Computed values

Crystal	Symmetry	Theory	Result	experiment
monoclinic ZnAs₂	-	HSE06+D3	unit cell dimension a 9.188 Å; b-axis lattice constant 7.604 Å; lattice constant c 7.928 Å; β angle 102.45 degrees	a = 9.287, b = 7.691, c = 8.01 Å (X-ray diffraction, on the paper's own axes)
hexagonal Co3 Nb1	#186	AM05	unit cell dimension a 4.642 Å; lattice constant c 15.186 Å	-
monoclinic B₂S₃	#14	HSE06+D3	unit cell dimension a 3.906 Å; b-axis lattice constant 10.663 Å; lattice constant c 18.527 Å; β angle 97.92 degrees	-
B27 TiSi	-	r2SCAN	unit cell dimension a 6.506 Å; b-axis lattice constant 3.633 Å	a = 6.55, b = 3.64, c = 4.99 Å (published cell of synthetic TiSi, on the paper's own axes)
Sr5Nb4O15	P-3c1	PBE+D3	unit cell dimension a 5.673 Å; lattice constant c 22.942 Å	a = 5.666, c = 22.968 Å (293 K, diffraction)
orthorhombic Ba2SiO4	Pnma	r²SCANh	unit cell dimension a 7.507 Å; b-axis lattice constant 5.792 Å; lattice constant c 10.240 Å	a = 7.513, b = 5.772, c = 10.225 Å (diffraction, on the paper's own axes)
Cr5B3	I4/mcm	r2SCAN	unit cell dimension a 5.410 Å; lattice constant c 9.862 Å	a = 5.473, c = 10.079 Å (single crystal, 294 K, single-crystal X-ray diffraction)
SrGa2S4	Fddd	revPBE	unit cell dimension a 12.469 Å; b-axis lattice constant 20.984 Å; lattice constant c 21.594 Å	a = 12.222, b = 20.501, c = 20.843 Å (orthorhombic layered, single crystal, 293 K, Fddd setting, single-crystal XRD, on the paper's own axes)
NaAl11O17	P63/mmc	revPBE+D3	unit cell dimension a 5.619 Å; lattice constant c 22.637 Å	a = 5.59, c = 22.6 Å (β-alumina)
tetragonal Eu1 Ge1 Li2 S4	#121	rev-vdW-DF2	unit cell dimension a 6.524 Å; lattice constant c 7.589 Å	a = 6.545, c = 7.696 Å (tetragonal, 173 K)
cubic Cd1 Er2 S4	#227	PBEsol	unit cell dimension a 11.052 Å	a = 11.135 Å (spinel)
B2 ScPt	#221	vdW-DF3-opt2	unit cell dimension a 3.275 Å	a = 3.268 Å
tetragonal Hg1 In2 Se4	#82	revPBE+D3	unit cell dimension a 5.820 Å; lattice constant c 11.517 Å	a = 5.764, c = 11.8 Å (defect chalcopyrite, 298 K)
orthorhombic Rb1 Sb1	#19	HSEsol	unit cell dimension a 7.145 Å; b-axis lattice constant 7.329 Å; lattice constant c 12.742 Å	a = 7.197, b = 7.315, c = 12.815 Å (diffraction, on the paper's own axes)
C15 NbCr₂	#227	PBEsol	unit cell dimension a 6.872 Å	a = 6.986 Å (MgCu2 type)
C16 Zr₂Ni	#140	r²SCAN+D4	unit cell dimension a 6.463 Å; lattice constant c 5.230 Å	a = 6.509, c = 5.259 Å (303 K, powder XRD)
tetragonal C2 Ca1	#139	PBE+D3	unit cell dimension a 3.837 Å; lattice constant c 6.353 Å	a = 3.87, c = 6.37 Å (C11 tetragonal)
ordered chalcopyrite ZnSnP₂	-	BLYP	unit cell dimension a 5.815 Å; lattice constant c 11.657 Å	a = 5.65, c = 11.3 Å
hexagonal Sc5 Sn3	#193	rVV10	unit cell dimension a 8.471 Å; lattice constant c 6.098 Å	a = 8.35, c = 6.055 Å (diffraction)
Ru2Si3	Pbcn	LDA	unit cell dimension a 10.965 Å; b-axis lattice constant 8.885 Å; lattice constant c 5.488 Å	a = 10.991, b = 8.905, c = 5.495 Å (diffraction, on the paper's own axes)
kyawthuite (BiSbO4)	C2/c	r2SCAN	unit cell dimension a 12.056 Å; b-axis lattice constant 4.917 Å; lattice constant c 5.507 Å; β angle 104.96 degrees	b = 4.889 Å (powder XRD, on the paper's own axes)
B2 CsI	-	PBEsol	unit cell dimension a 4.508 Å	a = 4.56 Å (CsCl type)
monoclinic Nb1 O4 Sm1	#15	HSE06	unit cell dimension a 7.180 Å; b-axis lattice constant 11.199 Å; lattice constant c 5.134 Å; β angle 131.50 degrees	b = 11.18 Å (powder XRD, on the paper's own axes)
double perovskite Ba₂CoWO₆	-	HSE06	unit cell dimension a 8.107 Å	a = 8.108 Å (diffraction)